Simulation summary

Sn2S3Se (Ima2), -2% biaxial strain parallel to (001)
functional: HSE06
calculated energy gap: 1.4 eV

ScI3 (R-3), -1.5% biaxial strain parallel to (0001)
functional: HSE06+D3
calculated energy gap: 3.1 eV

NbCu (P4/mmm), on the lattice of NbPt
functional: PBEsol
calculated energy gap: 0.0 eV

In4AlAs5 (I-4m2)
functional: HSE06
calculated energy gap: 0.8 eV

Ba2AuAs (Fm-3m)
functional: PBEsol
calculated energy gap: 0.5 eV

CdHg2Te3 (Cmc2_1)
functional: SOGGA11-X
calculated energy gap: 2.0 eV

Ti5NbC3N3 (P3m1)
functional: r²SCAN+SOC
calculated energy gap: 0.0 eV

cubic perovskite BaSiO3 (Pm-3m)
functional: B3PW91
calculated energy gap: 3.5 eV

Au2ZnSnTe4 (I-42m)
functional: HSE06
calculated energy gap: 0.0 eV

BeCd3O4 (I-42m)
functional: HSE06
calculated energy gap: 1.6 eV

Ag2LaZn3 (P6/mmm)
functional: r²SCAN
calculated energy gap: 0.0 eV

zinc-blende CdTe (F-43m), -0.8% uniaxial strain along [110]
functional: HSE06
calculated energy gap: 1.5 eV
expt.: unstrained CdTe (F-43m): band gap 1.5 eV (bulk)

Mg3N2 (P6_3/mmc), -0.75% biaxial strain parallel to (0001)
functional: HSE06
calculated energy gap: 2.6 eV
expt.: unstrained Mg3N2 (Ia-3): band gap 2.8 eV

Ba2Zn2GePb (Amm2)
functional: r²SCAN+rVV10
calculated energy gap: 0.0 eV

r-BS (R-3m)
functional: HSE06
calculated energy gap: 3.0 eV
expt.: optical gap 3.1 eV (rhombohedral (r-BS), powder, absorption onset at 400 nm, p-type, UV-vis absorption)

TaTi3 (I4/mmm), on the lattice of TaAl3
functional: HSE06
calculated energy gap: 0.0 eV
expt.: unstrained TaTi3 (phase not stated): band gap 0 eV (a metal, no gap)